Calculated properties

crystal  space group  case  functional  remark  mean atomic volume [Å³ per atom]  measured
Se  C2/m, #12  under 1.5 GPa pressure  MACE-MPA-0 (machine-learned potential)  doubtful: it relaxed to a cell whose proportions differ from the given one's by over 8%  22.9  Se (P21/c) at ambient pressure: volume = 30.28 Å³/atom (diffraction)
Al2 O6 Sr1 Zr1  I-42m, #121  -  PBEsol  -  10.0  -
Li5PS4Cl2  Amm2  -0.75% uniaxial strain along [010]  r2SCAN  -  18.3  -
Ge1 Sc2 Se2 Te2  I-4m2, #119  +1% equibiaxial strain in (001)  r2SCAN  -  26.7  -